First-principles data

C14H6Mn2O6 [P-1] by rVV10 => volume 11.6 Å³/atom; vs expt.: volume = 12.14 Å³/atom (150 K, diffraction)
GaHfB4 [Immm] by r²SCAN => density 8.237 g/cm³, mean distance to the nearest neighbour 1.997 Å, lattice constant a 3.084 Å, lattice constant b 5.161 Å, lattice constant c 7.383 Å, mean distance from the Hf site to its 12 nearest neighbours 2.535 Å
Ru2MoNb3 [P4/mmm], -2% biaxial strain in the (001) plane by PBEsol => density of states within about 0.2 eV of the Fermi level 0.807 states/eV per atom, mean in-plane stress, positive in tension -7.177 GPa
Ti2FePt9 [P4/mmm] by HSE06 (remark: not the ground state) => volume 14.8 Å³/atom
SnCdNaKS4 [I-4], I-4 order with 33% unlike pairs by PBEsol => density 3.303 g/cm³, mean distance to the nearest neighbour 2.520 Å, lattice constant a 7.003 Å, lattice constant c 25.92 Å
SnSeS [P4/mbm], on the lattice of PbSeS by mBEEF => density of states within about 0.4 eV of the Fermi level 0.048 states/eV per atom
Al4SnRhSc [P4/mmm] by MS0 => density of states within about 0.2 eV of the Fermi level 0.343 states/eV per atom
ZnCu2CdSc4 [R-3m] by WC => density of states within about 0.2 eV of the Fermi level 0.898 states/eV per atom
SnAg2SbBi2 [Cm] by PET-MAD-S 1.6 (machine-learned potential) (remark: doubtful: it relaxed to a cell whose proportions differ from the given one's by over 8%; without LO-TO splitting) => top optical phonon 130 cm-1
SrCu2GeSe4 [I-42m] by TM (remark: doubtful: the gap is so narrow that the bands may be crossed or inverted) => calculated band gap 0.07 eV
Cu2MgO3 [Pmmn], +4.5% shear strain between [100] and [001] by r²SCAN => mean distance to the nearest neighbour 1.933 Å, shortest distance from O to its first shell of neighbours 1.903 Å, longest distance from O to its first shell of neighbours 2.144 Å
Ni2PdPt2Mn5 [P4/mmm] by r²SCAN => net moment 2.26 μB/atom
Hf3ZrS4Se4 [P-3m1] by r2SCAN+D3(BJ) => volume 23.7 Å³/atom
C4H12Br4FeP [F-43m] by TASK => net moment 0.23 μB/atom
CoIr5Ta2 [Amm2], -1% biaxial strain in the (001) plane by r²SCAN => lattice constant a 4.373 Å, lattice constant b 5.455 Å, lattice constant c 9.571 Å, density 20.10 g/cm³, mean distance to the nearest neighbour 2.674 Å, shortest distance from Co to its first shell of neighbours 2.659 Å
SrBaLiO6At [F-43m] by r²SCAN => mean electron mass 0.54 m_e